Simulation summary

## CaFe2O4-type Y2SrO4
r²SCAN results
mean atomic volume: 14.6 Å^3/atom
measured: volume 14.58 Å³/atom (diffraction)

## SbSe2 (space group C2/m)
r²SCAN+rVV10 results
mean atomic volume: 27.4 Å^3/atom

## TiAg2TeO6 (space group R3)
r²SCAN+rVV10 results
mean atomic volume: 13.0 Å^3/atom

## W3ZrN4 (space group Pm-3m)
r²SCAN results
mean atomic volume: 10.6 Å^3/atom

## Sc2SrO4 (space group Pnma)
r²SCAN results
mean atomic volume: 12.5 Å^3/atom

## LiSbTeO6 (space group R3)
r²SCAN results
mean atomic volume: 11.0 Å^3/atom

## CaRu2IrB2 (space group Cmmm)
r²SCAN results
mean atomic volume: 13.2 Å^3/atom

## skutterudite NiAs3
r²SCAN results
mean atomic volume: 18.1 Å^3/atom

## Cu2PSe3 (space group Imm2)
r²SCAN results
mean atomic volume: 20.6 Å^3/atom

## Mn8H5 (space group P-3m1)
r²SCAN results
mean atomic volume: 9.4 Å^3/atom

## Y3SbTe2 (space group Immm)
r²SCAN+rVV10 results
mean atomic volume: 29.2 Å^3/atom

## WLa6O12 (space group R-3)
r²SCAN results
mean atomic volume: 16.0 Å^3/atom

## SnTlP (space group P6_3mc)
r²SCAN+rVV10 results
mean atomic volume: 26.9 Å^3/atom

## FeLi4SbO6 (space group C2)
r²SCAN+U results
mean atomic volume: 9.3 Å^3/atom

## Ti3Sr2O8 (space group Cmmm)
r²SCAN+U results
mean atomic volume: 11.7 Å^3/atom

## ZrMo2O8 (space group Pmn21)
r²SCAN results
mean atomic volume: 18.1 Å^3/atom
measured: volume 17.87 Å³/atom (diffraction)